Simulation summary

According to DFT-PBEsol, Y2Al5N7 [R-3m, rhombohedral] (lattice fixed to that of Y2Sc5N7) has an average distance from each atom to its closest neighbor of 2.264 Å and a mean distance d_avg of the 6 nearest atoms from the Al site of 2.244 Å.

At the PBEsol+D3(BJ) level, gamma-phosphorus(V) nitride (ε_biax = +1.2% in the (001) plane) shows an energy difference ΔE with respect to the unstrained lattice of 4.573 meV atom⁻¹ and a mean in-plane normal stress in the tension-positive convention of 6.541 GPa.

According to DFT-PBEsol, CuAl3 [R-3m, rhombohedral] has a lattice parameter a of 2.807 Å, a c-axis length of 26.04 Å, a theoretical density of 4.050 g cm⁻³ and an average distance from each atom to its closest neighbor of 2.632 Å.

According to DFT (r2SCAN), 2H-carborundum [P63mc, hexagonal] (wurtzite starting geometry) (remark: doubtful: it includes the strain energy of another functional's geometry) has a total-energy difference E − E_R3m of 4.14 meV atom⁻¹.

At the MACE-MPA-0 (machine-learned potential) level, Y2Al3N5 [R-3m, rhombohedral] shows a ΔH_f of -1.21 eV per atom.

At the DFT-PBE level, KScSTe [R3m, rhombohedral] shows a lattice parameter a of 4.055 Å, a c-axis length of 23.44 Å, a theoretical density of 3.638 g cm⁻³, an average distance from each atom to its closest neighbor of 2.871 Å, a shortest S–neighbor distance in the first coordination shell of 2.671 Å and a d_max from S to its first coordination shell of 2.671 Å.

According to r2SCAN+SOC, an ultrathin sheet of NbWS4 (+2.4% in-plane biaxial strain) has an electronic density of states near the Fermi level (within about 0.2 eV) of 0.358 states/eV per atom, an energy difference ΔE with respect to the unstrained lattice of 18.30 meV atom⁻¹ and an average in-plane stress (tensile positive) of 3.735 N/m.

Measurements on unstrained BaTiO3 (R3m) find a highest zone-centre phonon of 522 cm⁻¹ (single crystal, Raman scattering). According to DFT-PBE, rhombohedral BaTiO3 [R3m] (-1% uniaxial strain along [0001]) (remark: without LO-TO splitting) has a top zone-centre optical mode of 528 cm^-1.

In experiments on GaAlO3 (alloy, R-3c), the band gap is 6.45 eV (film, XPS energy-loss onset). According to DFT-PBE, GaAlO3 [R3c, rhombohedral] has a theoretical smallest direct gap of 3.782 eV.

According to PBE0@PBE, HfSnO4 [Cmmm, orthorhombic] (-1% [001] uniaxial strain) has a theoretical smallest direct gap of 4.701 eV.

At the DFT-PBEsol level, beta-disodium disulfide [P63/mmc, hexagonal] shows a total-energy difference E − E_P-62m of 0.37 meV atom⁻¹.

At the WC level, a sheet of WSSe (+4% uniaxial strain along a shortest lattice vector, other dimensions held) shows a CBM effective mass of 0.28 m_e.